Compound	Space group	System	expt.	Functional	Remark	Result
tetragonal Sr<sub>2</sub>TiRuO<sub>6</sub>	#87	biaxial ε<sub>∥</sub> = +0.8%, (001) plane	-	LDA	-	net magnetization 0.17 μB/atom
tetragonal Ti<sub>2</sub>V<sub>2</sub>GeSi	#99	-	-	r2SCAN	-	V/N 14.7 Å³/atom
monoclinic Co<sub>2</sub>Ni	#8	-	-	PBEsol	-	V/N 10.3 Å³/atom
hexagonal CdIn<sub>2</sub>GeO<sub>6</sub>	#187	-	-	MACE-MPA-0 (machine-learned potential)	-	C<sub>44</sub> 34.61 GPa
trigonal InAlAs<sub>2</sub>	#156	-	-	PBEsol+D3(BJ)	-	bulk elastic modulus 68 GPa
hexagonal HfRhGe	#189	at 2 GPa	-	LDA (VWN)	-	DOS within ~0.2 eV of E<sub>F</sub> 0.670 states/eV per atom
cubic Au<sub>3</sub>Cu	#221	-	volume 15.58 Å³/atom (diffraction)	PBEsol	-	V/N 16.0 Å³/atom
Li4TaBiNb2O12	R3	-3% uniaxial strain along [0001]	-	PBEsol	-	a 5.221 Å; c-axis lattice parameter 26.97 Å; theoretical density 6.224 g/cc; average nearest-neighbor distance ⟨d<sub>NN</sub>⟩ 1.949 Å; smallest first-neighbour distance of lithium 1.957 Å; d<sub>max</sub> from Li to its first coordination shell 2.249 Å
CoHg5O6	P3m1	-	-	PBEsol	-	V/N 15.9 Å³/atom
zincblende CoN	-	-	-	r2SCAN	-	DOS within ~0.2 eV of E<sub>F</sub> 0.720 states/eV per atom; mean Fermi speed 5.022 10⁵ m/s
orthorhombic tridymite (SiO<sub>2</sub>)	#20	+2% uniaxial deformation along [001]	-	PBE	-	d<sub>max</sub> from Si to its first coordination shell 1.624 Å
rhombohedral GaBAsP	#160	+0.75% uniaxial deformation along [1-100]	-	rev-vdW-DF2	-	lowest zone-centre optic mode frequency (negative when imaginary) 96.89 cm⁻¹
cubic CaCdCo<sub>4</sub>O<sub>8</sub>	#216	biaxial ε<sub>∥</sub> = -1%, (001) plane	-	PBE	-	theoretical density 5.672 g/cc; average nearest-neighbor distance ⟨d<sub>NN</sub>⟩ 1.971 Å; smallest first-neighbour distance of cobalt 1.934 Å; d<sub>max</sub> from Co to its first coordination shell 1.967 Å; perpendicular strain ε<sub>⊥</sub> along the (001) normal 1.552 %
α-Na<sub>2</sub>IrO<sub>3</sub>	-	-	ordered moment 0.22 μB (single crystal, for Ir, single-crystal neutron diffraction)	PBEsol	-	DOS within ~0.4 eV of E<sub>F</sub> 0.474 states/eV per atom; spin polarization ratio near the Fermi energy -40.03 %; highest spin moment of any atom 0.453 μ_B
orthorhombic TaTi<sub>3</sub>Si<sub>3</sub>Ge	#25	-	-	PBEsol	-	ΔH<sub>f</sub> -0.51 eV/atom
cubic KMoTl<sub>2</sub>F<sub>6</sub>	#225	-	-	LDA	doubtful: it includes the strain energy of another functional's geometry	ΔH<sub>f</sub> -2.34 eV/atom